hexagonal Al$_{12}$BaO$_{19}$ (space group P6$_{3}$mc)
functional: HSE06
calculated smallest direct band-gap energy E$_{g}$,dir: 6.72 eV
calculated E$_{gap}$ with SO coupling: 6.72 eV

orthorhombic CaGeSr (space group Pnma)
functional: HSE06
calculated smallest direct band-gap energy E$_{g}$,dir: 0.88 eV

tetragonal ordered ZnTe$_{0.2}$Se$_{0.8}$ (space group I-4m2)
functional: HSE06
calculated smallest direct band-gap energy E$_{g}$,dir: 1.99 eV
calculated E$_{gap}$ with SO coupling: 1.76 eV
mass density: 5.26 g/cm3
decomposition energy (negative if stable): 14 meV per atom

AgCu6VMo5O24 (space group P1)
functional: r2SCAN+U
calculated smallest direct band-gap energy E$_{g}$,dir: 0.96 eV
calculated E$_{gap}$ with SO coupling: 0.92 eV

orthorhombic GeMg$_{2}$N$_{4}$Pb (space group Pmn2$_{1}$)
functional: HSE06
calculated smallest direct band-gap energy E$_{g}$,dir: 1.80 eV

Sr2La2O5 (space group Cmcm)
functional: HSE06
calculated smallest direct band-gap energy E$_{g}$,dir: 4.63 eV
calculated E$_{gap}$ with SO coupling: 4.53 eV
mass density: 5.65 g/cm3
decomposition energy (negative if stable): 63 meV per atom

cubic BaMgO$_{6}$SrW (space group F-43m)
functional: HSE06
calculated smallest direct band-gap energy E$_{g}$,dir: 4.40 eV

AgBiBr$_{6}$Cs$_{2}$ double perovskite
functional: HSE06
calculated smallest direct band-gap energy E$_{g}$,dir: 3.20 eV
experimental value: AgBiBr6Cs2 (Fm-3m): smallest direct gap = 2.5 eV (film, optical absorption)

monoclinic NdS$_{6}$Tm$_{3}$ (space group P2$_{1}$/m)
functional: HSE06
remark: 4f levels left out
calculated smallest direct band-gap energy E$_{g}$,dir: 1.79 eV
calculated E$_{gap}$ with SO coupling: 1.77 eV

SrGeOSe2 (space group P212121)
functional: HSE06
calculated smallest direct band-gap energy E$_{g}$,dir: 3.40 eV
experimental value: band gap = 3.16 eV (orthorhombic)

orthorhombic O$_{10}$Sn$_{2}$Ti$_{3}$ (space group Cmm2)
functional: HSE06
calculated smallest direct band-gap energy E$_{g}$,dir: 3.40 eV

orthorhombic B$_{4}$NiO$_{7}$ (space group Cmcm)
functional: r2SCAN+U
calculated smallest direct band-gap energy E$_{g}$,dir: 3.64 eV